Computed values

DFT (PBE) run on (112̄0)-oriented NiAuSb₂ surface [P3̄m1, no. 164], slab thickness = 4.2 Å (remark: doubtful) finished: density of states within about 0.2 eV of the Fermi energy = 0.583 states/eV per atom
DFT (PBEsol) run on C11b NbSi2 [I4/mmm], (100) surface, 6.6 Å film finished: workfunction = 4.15 eV [experiment: NbSi2 (P6222): work function 4.2 eV]
PET-OMAD-S (machine-learned potential) run on Mg6As2PBr3 [R32] finished: atomic volume = 25.2 A^3/atom
DFT (PBE) run on pyrite-type PtSb2 [Pa-3], (001) surface, 9.8 Å film finished: workfunction = 4.63 eV
B3LYP run on ScInSi2O7 [C2], Zn substituting for In, 1 in 4 finished: calculated largest energy gap near the Fermi level = 4.938 eV, calculated ε(lowest unoccupied) − ε(highest occupied) = 0.654 eV, total spin moment ms of the cell = 1 μ_B, maximum site-projected spin moment = 0.190 μ_B
MACE-MPA-0+D3(BJ) (machine-learned potential) run on YTaO4 [P21] finished: atomic volume = 12.0 A^3/atom [experiment: YTaO4 (P2/c): volume 12.25 Å³/atom (diffraction)]
TPSS run on W3Mo2Ru [Amm2] finished: density of states within about 0.4 eV of the Fermi energy = 0.861 states/eV per atom
DFT (PBE) run on GeSiCSn [P3m1, no. 156] finished: density of states within about 0.2 eV of the Fermi energy = 0.044 states/eV per atom
RPBE run on Hf2SnS6, sheet finished: VBM depth below vacuum = 6.45 eV
PET-OMat-S (machine-learned potential) run on spinel nickel germanate finished: atomic volume = 10.3 A^3/atom
rev-vdW-DF2 run on kesterite ZnCu₂GeTe₄, Au_{Zn}, 1 of 5 replaced finished: calculated ε(lowest unoccupied) − ε(highest occupied) = 0.000 eV
DFT (PBEsol) run on WSiC₂ [R3m, no. 160], Sb_{Si}, 1 of 7 replaced finished: a-axis length = 3.110 angstrom, cell parameter along the c axis = 17.00 angstrom, average distance from the impurity site to the 4 nearest atoms = 2.132 angstrom, change in cell volume per atom = 2.847 %
DFT-LDA run on ThPTe [P4/nmm] finished: density of states within about 0.4 eV of the Fermi energy = 0.274 states/eV per atom
DFT (PBEsol) run on SnSi₂ [I4/mmm, no. 139], neutral V_{Sn}, 27-atom supercell, Sn-rich conditions finished: formation enthalpy = 0.97 eV
r²SCAN+D3(BJ)-ATM run on ScAgGe [P31m], Ga substituting for Ge (next to 6 Ag and 3 Sc), 1 in 18 (remark: doubtful: it includes the strain energy of another functional's geometry) finished: substitutional energy = 0.09 eV
PBE+D3 run on (110)-oriented LiAsSe₂ surface [C2/m, no. 12], slab thickness = 16.2 Å (remark: doubtful: it includes the strain energy of another functional's geometry) finished: surface energy γ = 0.27 J m⁻²
PBE+D3(BJ) run on Se (selenium) [P3₁21, no. 152] finished: a-axis length = 4.042 angstrom, cell parameter along the c axis = 5.133 angstrom [experiment: a = 4.36 Å (hexagonal, 298 K)]
DFT (PBEsol) run on NiCoSi₄ [C2/m, no. 12] finished: atomic volume = 12.7 A^3/atom
DFT-LDA run on Ge₅Si₇ [Cm, no. 8] finished: G_VRH = 62.83 GPa, Young's modulus (Voigt–Reuss–Hill average) = 152.1 GPa
DFT (PBE) run on (110)-oriented GaAlAs₂ surface [P4/mmm, no. 123], slab thickness = 13.4 Å finished: density of states within about 0.2 eV of the Fermi energy = 0.595 states/eV per atom
DFT (PBE) run on Sr2TiTaO6 [I4/m], Zr substituting for Ta, 1 in 4 finished: density of states within about 0.4 eV of the Fermi energy = 0.193 states/eV per atom
DFT (PBEsol) run on Al₈Cu₃Ni₂Co₃ [Pmm2, no. 25] finished: total magnetic moment per atom = 0.05 Bohr magnetons per atom
DFT (PBEsol) run on Au (gold), (111) film, thickness of about 7 Å, with substitution of the outermost Au by Pt finished: mean nearest-neighbour (NN) spacing = 2.803 angstrom, thickness d from the bottommost to the topmost atom = 4.493 angstrom, substituent–host nearest-neighbor distance in the film = 2.803 angstrom
DFT-LDA run on InSb, (110) film, about 11 Å thick, with Bi for the outermost Sb finished: VBM depth below vacuum = 4.37 eV
r²SCAN+rVV10 run on (100)-oriented GaNiPdAs surface [Pmn2₁, no. 31], slab thickness = 3.5 Å finished: density of states within about 0.2 eV of the Fermi energy = 0.422 states/eV per atom
DFT (PBEsol) run on WAl12 [Im-3], (001) surface, 7.5 Å film finished: workfunction = 4.11 eV
rev-vdW-DF2 run on GeSb2Te4 [R3m] finished: calculated largest energy gap near the Fermi level = 0.218 eV, calculated ε(lowest unoccupied) − ε(highest occupied) = 0.218 eV
r2SCAN meta-GGA run on Rh [P63/mmc], neutral Rh vacancy (site 2 of 2), 36-atom cell finished: density of states within about 0.4 eV of the Fermi energy = 1.460 states/eV per atom
PBE+D3(BJ) run on CuSnO2 [P4mm], sheet, 1 layer finished: cleavage energy = 0.38 J m⁻²
DFT (PBE) run on CsCl-type cobalt monosilicide [Pm3̄m, no. 221], Fe_{Co}, 1 of 16 replaced (remark: doubtful) finished: total spin moment ms of the cell = 9.905 μ_B
DFT-LDA run on SnInAg₉Sb [P4mm, no. 99], neutral Bᵢ, pure-element reservoirs, 24-atom supercell (remark: doubtful: it includes the strain energy of another functional's geometry) finished: formation enthalpy = 1.84 eV
PBE+D3(BJ) run on InGaSe2 [P-3m1], Zn substituting for Ga, under -1.2% of biaxial strain in the (0001) plane, 1 in 8 (remark: doubtful: the moment doesn't fit the electron count, so bands are partly filled on this k-mesh) finished: total spin moment ms of the cell = 0.555 μ_B, maximum site-projected spin moment = 0.030 μ_B